Computed values

intermetallic Hf3Cu2Zn in No. 123 was studied in HSE06 hybrid DFT, where its ΔE_f equals -0.1 eV atom⁻¹.

Within GFN1-xTB (tight binding), Ga2Al2NP3 in No. 5 is found to have a Debye temperature from elastic constants of 435.5 K.

Pt3Sn2S2 in R-3m was studied in PET-OMat-S (machine-learned potential) (remark: doubtful: the cell is unstable against strain in DFT), where its bulk modulus equals 73 GPa.

Ba4PbTeSe4 in No. 87 (fixed Sr4PbTeSe4 cell) was studied in optB86b-vdW, where its calculated energy band gap equals 1.4 eV.

Within r2SCAN meta-GGA, LiCrBr4 in I-4 is found to have a maximum spin magnetic moment on a single atom of 2.956 Bohr magnetons.

Within r2SCAN meta-GGA, MoNbCSn in P-3m1 is found to have a resistivity ρ at 300 K of 39 uOhm cm.

Within SevenNet-0 (machine-learned potential), intermetallic Nb2TaMo in No. 225 is found to have a mean atomic volume of 18 Å³ per atom.

cesium rubidium potassium sulfide (CsRb2KS2) in No. 115 ([100] axis strained by +3.6%, remaining dimensions unchanged) was studied in DFT (PBEsol) (remark: without LO-TO splitting), where its highest Γ-point phonon frequency equals 170 cm^-1.

tantalum titanium carbide (Ta2TiC3) in No. 71 was studied in r2SCAN meta-GGA, where its density of states within about 0.2 eV of the Fermi energy equals 0.291 states/eV per atom, its unscreened plasma energy averaged over polarisation directions equals 6.773 eV and its direction-averaged resistivity scaling figure of merit (ρ_0λ) equals 8.813 10⁻¹⁶ Ω m².

Within rMGGAC, rhombohedral boron nitride (+3% uniaxial deformation along [11-20]) is found to have a calculated energy band gap of 4.9 eV. In the lab, unstrained BN (3-layer polytype, R3m) shows an optical gap of 5.95 eV (8 K, micro-photoluminescence).

Within HSE06+D3, SiBr2Cl in No. 12 (at 2 GPa) is found to have an a-axis length of 6.138 Å, a cell length b of 11.02 Å, a cell length c of 7.025 Å, a mass per unit volume of 3.228 g cm⁻³, an average nearest-neighbour interatomic distance of 2.105 Å and a minimum first-shell coordination distance d_min of Cl of 2.025 Å.

intermetallic Mg2Pt in No. 15 was studied in PET-OMAD-S (machine-learned potential), where its lowest Γ-point phonon frequency excluding acoustic modes (imaginary reported as negative) equals 71.35 cm^-1.

BAl3P2As2 in Pmm2 was studied in r2SCAN meta-GGA (remark: without LO-TO splitting), where its highest Γ-point phonon frequency equals 609 cm^-1.

intermetallic AlMoPt6 in No. 123 was studied in HSE06 hybrid DFT (remark: doubtful: it includes the strain energy of another functional's geometry), where its ΔE_f equals -0.5 eV atom⁻¹.

ordered Ge0.125Si0.875 in No. 146 was studied in PET-OMAD-S (machine-learned potential) (remark: without LO-TO splitting), where its highest Γ-point phonon frequency equals 456 cm^-1.

ordered GaP0.6As0.4 in No. 8 was studied in DFT (PBEsol), where its lowest Γ-point phonon frequency excluding acoustic modes (imaginary reported as negative) equals 70.28 cm^-1.

zinc-blende beryllium sulfide (+2% uniaxial deformation along [110]) was studied in r²SCAN+D3(BJ), where its mean atomic volume equals 14 Å³ per atom.

Within SevenNet-0 (machine-learned potential), CoIrSb2Te2 in No. 4 is found to have a bulk modulus of 110 GPa.

indium gallium aluminum antimonide (InGa2Al3Sb6) in No. 156 (at 2 GPa) was studied in DFT-LDA, where its calculated lowest direct band-gap energy E_dir equals 0.225 eV.

lanthanum iron fluoride (LaFeF6) in No. 225 was studied in PBEsol+U (remark: doubtful), where its directional harmonic mean hole mass ⟨1/m_h*⟩⁻¹ equals 1.227 m0.

Within DFT (PBEsol), InAl3BAs5 in R3m is found to have a mean atomic volume of 22 Å³ per atom.

Within r2SCAN meta-GGA, yttrium indium gallium nitride (YIn6GaN8) in No. 156 is found to have a lowest Γ-point phonon frequency excluding acoustic modes (imaginary reported as negative) of 32.35 cm^-1, a mean phonon thermal conductivity κ_ph at a temperature of 300 K of 35.03 W/m·K, an in-plane (⊥ c) lattice thermal conductivity at 300 K of 42.82 W/m·K, a κ_L,c(300 K) of 19.45 W/m·K and a κ_l,avg (300 K, no isotope scattering) of 35.39 W/m·K.

SrPbMgO2ICl in No. 8 (fixed SrPbCdO2ICl cell) was studied in MACE-MPA-0 (machine-learned potential) (remark: without LO-TO splitting), where its highest Γ-point phonon frequency equals 543 cm^-1.

Within r2SCAN meta-GGA, K5NaO2Po in No. 123 is found to have a mass per unit volume of 2.647 g cm⁻³, an average nearest-neighbour interatomic distance of 2.650 Å, an a-axis length of 5.325 Å, a cell length c of 10.17 Å and a ⟨d_NN⟩ (Na site, 2-fold coordination) of 2.171 Å.

intermetallic TiPtRhZn in No. 119 was studied in r2SCAN meta-GGA, where its mean atomic volume equals 14 Å³ per atom.

Within DFT (PBEsol), CuAu-ordered copper aluminum diselenide in No. 115 is found to have a ΔE_f of -0.6 eV atom⁻¹.

Within PET-OMat-S (machine-learned potential), B3Al2As4Sb in No. 160 is found to have a Hill-averaged shear modulus G_H of 55.53 GPa, a Hill Young's modulus E_H of 137.3 GPa, an elastic modulus C11 of 158.8 GPa, an elastic modulus C12 of 42.50 GPa, an elastic modulus C13 of 44.57 GPa and an elastic modulus C33 of 205.1 GPa.

Within rev-vdW-DF2, ordered Zr0.5Ti0.5Te2 in No. 10 (+1.8% [010]/[100] shear strain) is found to have an elastic strain energy of 0.586 meV per atom and a τ of 0.372 GPa.

Rb2HgSe2 in I4/mmm was studied in evGW@r²SCAN, where its calculated energy band gap equals 4.0 eV.

monoclinic hafnia in No. 14 (+2.25% [001]/[010] shear strain) was studied in evGW@r²SCAN, where its calculated energy band gap equals 6.4 eV. When unstrained HfO2 (monoclinic, P21/c) is measured, the band gap is 5.8 eV.

Within HSE06 hybrid DFT, Mg4ZnS5 in R3m is found to have a mean atomic volume of 22 Å³ per atom.

zirconium titanium vanadium silicide (ZrTiV2Si2) in No. 99 (fixed ZrTiTa2Si2 cell) was studied in DFT (PBEsol) (remark: without LO-TO splitting), where its highest Γ-point phonon frequency equals 346 cm^-1.